Calculated properties

Crystal; Symmetry; System; expt.; Method; Average volume per atom [Å^3/atom]
Ga4Al2NSb5; #156; -; -; HSE06; 26.2
SrAuCuSi2; #119; uniaxially strained by +1.6% along [001]; -; PBEsol; 18.2
Zr3S3SeTe2; #8; -3% (001) biaxial strain; -; r2SCAN+D3(BJ); 25.2
HfNi2Cu; #119; -; -; PBEsol; 12.8
KScS2; #164; -; KScS2 (R-3m): volume = 22.76 Å³/atom (292 K, diffraction); LDA; 21.6
TaNbCo3Cu; #160; -; -; SevenNet-l3i5 (machine-learned potential); 13.1
BaPdAs2; #63; -; -; PBEsol; 22.7
Zr2N2O; #139; -; -; PET-MAD-S 1.6 (machine-learned potential); 17.8
Li2TaNbO6; #38; +1% (001) biaxial strain; -; AM05; 14.4
ordered Sn0.5Ge2.5N4; #216; +0.8% (001) biaxial strain; -; r2SCAN+SOC; 10.6
GeGa2O4; #40; +1% (010) biaxial strain; -; r2SCAN; 14.9
Cs2TlVSe4; #121; -; -; mBEEF; 37.7
NaLaSSe; #160; -; -; PET-OMat-S (machine-learned potential); 27.4
TiCu3S4; #215; -; -; HSE12s+SOC; 21.6
ordered Ga0.4Al0.6N; #139; -; -; WC; 8.9
RbPSe3; #71; -; RbPSe3 (P3121): volume = 29.22 Å³/atom (100 K, diffraction); r2SCAN; 31.8